Calculated properties

alpha-Al2O3 (R-3c) was studied in rev-vdW-DF2, where its longitudinal sound velocity equals 10.6 km/s, its vT equals 6.25 km/s and its characteristic Debye temperature Θ equals 1003 K. When Al2O3 (R-3c) is measured, the longitudinal speed of sound is 10.83 km/s (corundum), the transverse speed of sound is 6.373 km/s (polycrystal, Lucalox) and the Debye temperature is 1030 K (corundum, 298 K, from elastic constants, from room-temperature elastic moduli).
Within vdW-DF2, A15 niobium-germanium is found to have a longitudinal sound velocity of 5.13 km/s, a vT of 2.35 km/s and a characteristic Debye temperature Θ of 299 K. In the lab, it shows a longitudinal speed of sound of 5.78 km/s (300 K), a transverse speed of sound of 2.9 km/s (300 K) and a Debye temperature of 302 K.
chalcopyrite copper indium telluride was studied in PBE+D3, where its longitudinal sound velocity equals 3.54 km/s, its vT equals 1.80 km/s and its characteristic Debye temperature Θ equals 192 K. In experiments on it, the longitudinal speed of sound is 3.516 km/s (polycrystal, 295 K, ultrasonic pulse-echo), the transverse speed of sound is 1.853 km/s (polycrystal, 295 K, ultrasonic pulse-echo) and the Debye temperature is 195 K (calorimetric, specific heat).
Within vdW-DF3-opt2, AuSrSi₃ (#107) is found to have a longitudinal sound velocity of 4.74 km/s, a vT of 2.56 km/s and a characteristic Debye temperature Θ of 315 K. Measurements on it find a Debye temperature of 410 K (polycrystal, calorimetric, low-temperature specific heat).